Simulation summary

Task: estimate the r2SCAN+rVV10 result for BiAs in Pnma.
Answer: energy barrier for interlayer sliding 3.53 meV Å⁻² and interlayer sliding barrier (at the harder gap if there are two) 3.53 meV Å⁻²

Q: What does r2SCAN give for hexagonal Ta12Nb12Sn7C12 in P-6m2?
A: The volume per atom is 15.1 Å^3/atom.

Task: estimate the r2SCAN+rVV10 result for tetragonal Rb2CuAl4Si2 in I4/mmm.
Answer: theoretical density 3.28 g cm⁻³, energy relative to competing phases 12 meV/atom, E_coh 3.52 eV per atom and DOS(EF) 0.23 per eV per atom

Task: estimate the r2SCAN result for the orthorhombic MgSi2O5 (010) surface in Cmme.
Answer: surface energy 1.08 J m-2

Task: estimate the r2SCAN result for monoclinic niobium pentoxide in P21/c.
Answer: volume per atom 13.1 Å^3/atom
In the lab, Nb2O5 (C2/c) shows a volume of 11.91 Å³/atom (diffraction).

Task: estimate the r2SCAN+U+rVV10 result for CuSiO3 in P4/m.
Answer: largest atomic magnetic moment 0.74 Bohr magnetons, magnetization 0.00 T and lowest energy among non-FM spin configurations, referenced to FM -2 meV per magnetic atom

Q: What does r2SCAN give for rhombohedral Y6Ta5C11 in R-3m?
A: The K0 is 209 GPa.

Task: estimate the r2SCAN result for EuPt4Ge12 in Im-3 (remark: the magnetic order is undecided).
Answer: largest atomic magnetic moment 6.79 Bohr magnetons, magnetization 0.00 T, abs(P(EF)) 0.00 % and lowest energy among non-FM spin configurations, referenced to FM -3 meV per magnetic atom

Task: estimate the PBEsol result for tetragonal La5Si4 in P41212.
Answer: volume per atom 26.9 Å^3/atom
Experimentally, it has a volume of 27.78 Å³/atom (diffraction).

Q: What does r2SCAN+rVV10 give for tetragonal Hf3Se2 in I4/mmm (spin-paired calculation)?
A: The ΔEf is -1.08 eV per atom.

Task: estimate the PBEsol result for the (211) surface of ScHfOs2 in Fm-3m.
Answer: surface energy 2.85 J m-2

Q: What does r2SCAN+rVV10 give for monoclinic InSbO2F4 in C2/m?
A: The total magnetic moment per atom is 0.00 μB/atom.